formula & space group & case & theory & remark & result & experiment \\
\hline
ordered Zr$_{0.5}$Ti$_{0.5}$IrCoZn & P$\bar{4}$m2, #115 & Na substitutional on Zr, 1 in 4 & HSE06 & - & electronic density of states near the Fermi level (within about 0.4 eV) 0.274 states/eV per atom & - \\
(010)-oriented CrAs$_2$ surface & Cmc2$_1$, #36 & 22.7 Å film & PBEsol & - & workfunction 4.9 eV & - \\
(100)-oriented Ta$_5$Pt surface & C2/m, #12 & 14.4 Å film & PBEsol & - & electronic density of states near the Fermi level (within about 0.2 eV) 1.029 states/eV per atom & - \\
hexagonal delafossite ScCuO$_2$ & - & Ir substitutional on Sc, 1 in 8 & DD-RSH-CAM & - & calculated maximum gap around the Fermi energy 4.430 eV; calculated E$_{LUMO}$ − E$_{HOMO}$ 4.430 eV & undoped ScCuO2 (phase not stated): optical gap = 3.3 eV \\
rock-salt LaS & Fm$\bar{3}$m, #225 & - & r2SCAN & - & a-axis lattice constant 5.889 Å & a = 5.854 Å \\
ScHfPd6 & P4/mmm & Cu substituting for Pd (next to 8 Pd and 4 Sc), 1 in 24 & vdW-DF2 & doubtful & electronic density of states near the Fermi level (within about 0.4 eV) 0.171 states/eV per atom & - \\
(11$\bar{2}$0)-oriented ordered Mg$_{1.5}$Zn$_{1.5}$La surface & R3m, #160 & 5.0 Å film & PBEsol & - & workfunction 3.5 eV & - \\
(11$\bar{2}$0)-oriented CdGa$_2$HfO$_6$ surface & P$\bar{3}$m1, #164 & 5.1 Å film & HSE06 & - & CBM depth below vacuum 3.2 eV & - \\
Pb4S3Se & Fmm2 & neutral S-on-Pb antisite (next to 5 S and 1 Se), 32-atom cell & LDA & doubtful: the moment doesn't fit the electron count, so bands are partly filled on this k-mesh & M$_{tot}$ per cell 1.655 μB; maximum local spin moment 0.713 μB & - \\
Fe$_{11}$Si & Cmmm, #65 & - & PBEsol & - & a-axis lattice constant 3.930 Å; cell parameter along the b axis 11.81 Å; length of lattice vector c 5.576 Å; mass density 8.246 g/cc; average nearest-neighbor distance 2.401 Å; smallest interatomic separation 2.395 Å & - \\
Mg$_3$Zn$_5$S$_3$O$_2$SeTe$_2$ & Pmm2, #25 & - & r2SCAN & - & ΔE$_f$ -1.1 eV atom⁻¹ & - \\
BeHgZn2Te4 & I-4 & neutral Cu interstitial, 32-atom cell, from the pure elements & PBEsol & - & energy of formation 1.9 eV & - \\
monoclinic Ba$_2$CoSi$_2$O$_7$ & - & neutral Ba vacancy defect, 24-atom cell, from the pure elements & PBEsol & - & energy of formation 6.6 eV & - \\
(110)-oriented Sc$_2$RhZn surface & Fm$\bar{3}$m, #225 & 9.2 Å film & PBEsol & - & surface energy 1.4 J m⁻² & - \\
Mg$_2$CuInS$_4$ & I$\bar{4}$2m, #121 & - & PBEsol & - & frequency of the lowest Γ-point optical mode (negative values denote imaginary frequencies) 80.54 cm^-1 & - \\
(11$\bar{2}$0)-oriented Sr$_2$RhZn surface & R3m, #160 & 8.6 Å film & HSE06 & doubtful & electronic density of states near the Fermi level (within about 0.2 eV) 0.466 states/eV per atom & - \\
2H-MoSe2 & P63/mmc & Ca substituting for Mo, 5.56% Ca & SOGGA11-X & doubtful: the moment doesn't fit the electron count, so bands are partly filled on this k-mesh & M$_{tot}$ per cell 1 μB; maximum local spin moment 0.209 μB & - \\
BaCuBiAs & P4/nmm, #129 & - & vdW-DF2 & - & electronic density of states near the Fermi level (within about 0.2 eV) 0.561 states/eV per atom & - \\
Sr$_5$Ag$_3$ & Fmmm, #69 & neutral Sr vacancy defect (4-fold site), 32-atom cell & PBEsol & - & electronic density of states near the Fermi level (within about 0.4 eV) 0.697 states/eV per atom & - \\
HfPt$_4$Se$_9$Te & P3m1, #156 & neutral Se vacancy defect (site 6 of 9), 45-atom cell, from the pure elements & MACE-MPA-0 (machine-learned potential) & doubtful: it includes the strain energy of another functional's geometry & energy of formation 1.5 eV & - \\
MnFe$_3$N$_4$ & I$\bar{4}$2m, #121 & Cr substitutional on Mn, 1 in 4 & r2SCAN & - & spin polarisation of the electronic states near the Fermi level -3.51 % & - \\
Cs$_4$FeO$_3$ & P$\bar{1}$, #2 & neutral O interstitial, 32-atom cell, from the pure elements & PBEsol & - & energy of formation -2.9 eV & - \\
LaAu9Bi2 & C2/m & As substituting for Bi, 1 in 6 & SOGGA & - & electronic density of states near the Fermi level (within about 0.4 eV) 0.412 states/eV per atom & - \\
LaPd$_5$Ag$_2$ & I4/mmm, #139 & - & MACE-MPA-0 (machine-learned potential) & - & incompressibility 101 GPa & - \\